gamma′-trinickel aluminide in Pm-3m, no. 221, biaxial ε_∥ = -0.8%, (001) plane
functional: PBEsol+DMFT
maximum PM-phase persistent d-shell moment: 0.154 μB
largest instantaneous d-electron local moment: 0.999 μB
quasi-particle mass in units of the bare band mass: 1.655

AlGaInN3 in P3m1, no. 156
functional: HSE
calculated lowest direct bandgap: 1.976 eV

ordered VS0.5SeTe0.5 in P3m1, no. 156
functional: rVV10
average DOS within approximately ±0.2 eV of the Fermi level: 0.609 states/eV per atom
near-E_F spin polarization: 47.76 %
Hill shear modulus: 18.97 GPa
Young's modulus (Voigt–Reuss–Hill average): 48.85 GPa
elastic stiffness coefficient c11: 91.83 GPa
elastic stiffness coefficient c12: 33.53 GPa

ScBiS3 in R3c, +1.6% uniaxial strain along [1-100]
functional: PET-OMAD-S (machine-learned potential)
energy difference ΔE with respect to the unstrained lattice: 1.037 meV atom⁻¹
uniaxial normal stress (compression negative): 0.919 GPa

ordered PbS0.6Te0.4 in I-4m2, no. 119
functional: rVV10
average volume per atom: 35.9 Å³ per atom

InB3N3As in P3m1, no. 156
functional: BEEF-vdW
formation enthalpy: 0.05 eV per atom

MoZn3N4 in I-42m, no. 121
functional: GGA-PBEsol
average volume per atom: 11.9 Å³ per atom
observed: MoZn3N4 (Pmn21): volume = 12.33 Å³/atom (295 K, diffraction)

ordered InP0.4As0.4Sb0.2 in Cm, no. 8, +1.6% uniaxial strain parallel to [100]
functional: GGA-PBEsol
average volume per atom: 28.4 Å³ per atom

Zn2SiS4 in Fd-3m, no. 227
functional: HSE
calculated band-gap energy: 1.79 eV

ordered MgS0.4Te0.6 in I-4m2, no. 119
functional: GGA-PBEsol
remark: doubtful
harmonic mean of the directional hole effective masses: 0.529 m_e

Mg2SrH6 in P-31m, no. 162
functional: PET-MAD-S 1.6 (machine-learned potential)
Hill shear modulus: 21.55 GPa
Young's modulus (Voigt–Reuss–Hill average): 54.73 GPa
elastic stiffness coefficient c11: 80.82 GPa
elastic stiffness coefficient c12: 27.86 GPa
elastic stiffness coefficient c13: 25.06 GPa
elastic stiffness coefficient c33: 49.80 GPa

TlKS in P3m1, no. 156
functional: HSE
elastic-constant Debye temperature T_D: 130.0 K

In3GaP2Sb2 in Cm
functional: GGA-PBEsol
average volume per atom: 28.2 Å³ per atom

CdZn3Se2Te2 in Pm, -2.4% biaxial strain in the (010) plane
functional: Stillinger-Weber (force field)
remark: without LO-TO splitting
highest Γ-point phonon frequency: 312 1/cm

ordered Hg0.5Zn0.5Se in Cm, no. 8, 2 GPa
functional: WC
average volume per atom: 25.4 Å³ per atom

Mo2Ta5 in R-3m, no. 166
functional: HSE
formation enthalpy: -0.14 eV per atom